With r²SCAN+rVV10, we obtain for NiS$_2$ (Pbca, orthorhombic) a magnetization M of 0.00 μ_B/atom.

Calculations on VOBr (Pmmn, orthorhombic) with PBE yield a V/N of 20.5 Å³/atom. In experiments on it, the volume is 17.92 Å³/atom (diffraction).

Calculations on SrHI (P4/nmm, tetragonal) with r2SCAN yield a formation enthalpy of -1.37 eV atom⁻¹.

Calculations on Zr$_2$Mo$_2$I$_5$Cl$_9$ (P1, triclinic) with r²SCAN+U yield a formation enthalpy of -1.40 eV atom⁻¹.

Calculations on perovskite KCoF$_3$ (element: Co) with r²SCAN+U (U by linear response) yield an energy gap E$_g$ in r2SCAN+U (Hubbard parameter computed with the same functional, without V) of 6.30 eV.

Calculations on Ce$_3$Th$_2$O$_{10}$ (R-3m, rhombohedral) with r2SCAN yield a bulk modulus B$_0$ of 193 GPa.

Calculations on H6Si2O (P21) with r²SCAN+D4 yield a calculated band gap E$_g$ of 5.54 eV.

With r2SCAN, we obtain for ScCo$_3$C (P6$_3$/mmc, hexagonal) a V/N of 11.2 Å³/atom.

With r2SCAN, we obtain for BaMn$_4$GeSe$_3$ (Amm2, orthorhombic) a max. atomic moment of 3.96 Bohr magnetons, a magnetisation μ$_{0M}$ of 0.00 T and an energetic preference for ferromagnetism over the lowest-lying alternative ordering of -420 meV per magnetic atom.

With r²SCAN+rVV10, we obtain for CsLa$_2$CuSe$_6$ (C2/m, monoclinic) a magnetization M of 0.00 μ_B/atom.

With r2SCAN, we obtain for AlSi$_2$P$_5$ (P2$_1$, monoclinic) a magnetization M of 0.00 μ_B/atom.

Calculations on Li$_5$Fe$_3$O$_8$ (F222, orthorhombic) with r²SCAN+U yield a calculated smallest direct band-gap energy E$_g$,dir of 0.95 eV.

With r2SCAN, we obtain for SrEuNb$_2$O$_6$ (Cmmm, orthorhombic) a calculated density of 6.64 g/cc, a signed distance to the hull of all other phases (positive above) of 19 meV atom⁻¹, a cohesive energy E$_c$ of 6.46 eV atom⁻¹ and a N(E$_F$) of 0.29 per eV per atom.

With PBE, we obtain for Mg$_2$TaN$_3$ (Imm2, orthorhombic) a formation enthalpy of -1.07 eV atom⁻¹.

Calculations on Cs2P4S11 (P1) with HSE06 yield a calculated band gap E$_g$ of 3.26 eV.

With DD-r²SCANH with spin-orbit coupling, we obtain for TlSr$_2$TaO$_6$ (I4/m, tetragonal) an offset of the lowest direct gap above the band gap computed with DD-r²SCANH of 0.13 eV.

Calculations on FeSBr (Pmn2$_1$, orthorhombic) with r²SCAN+rVV10 yield a formation enthalpy of -0.54 eV atom⁻¹.

Calculations on Tl$_5$Te$_3$ (I4/mcm, tetragonal) with r2SCAN yield a V/N of 32.9 Å³/atom. In the lab, it shows a volume of 31.44 Å³/atom (diffraction).

Calculations on NaAlSiO4 (R3) (no spin) with r²SCAN+U yield a calculated band gap E$_g$ of 5.20 eV.

Calculations on BaSrO$_2$ (P6$_3$/mmc, hexagonal) with HSE06 yield a calculated smallest direct band-gap energy E$_g$,dir of 4.36 eV.

Calculations on Sr$_2$PdO$_2$F$_2$ (I4/mmm, tetragonal) with r2SCAN yield a magnetization M of 0.00 μ_B/atom.

Calculations on anhydrous cadmium sulfate (Cmcm) with r2SCAN yield a formation enthalpy of -1.53 eV atom⁻¹. Experiment gives CdSO4 (Pmn21) a formation enthalpy of -933.2 kJ/mol, or -1.612 eV/atom (powder, standard thermochemical table).

Calculations on K$_2$FeGeTe$_4$ (I-42m, tetragonal) with r2SCAN yield a max. atomic moment of 3.44 Bohr magnetons and a magnetisation μ$_{0M}$ of 0.18 T.

Calculations on Ba$_2$NiMnO$_6$ (Fm-3m, cubic) with r²SCAN+U yield a calculated density of 6.35 g/cc, a signed distance to the hull of all other phases (positive above) of 181 meV atom⁻¹ and a N(E$_F$) of 0.99 per eV per atom.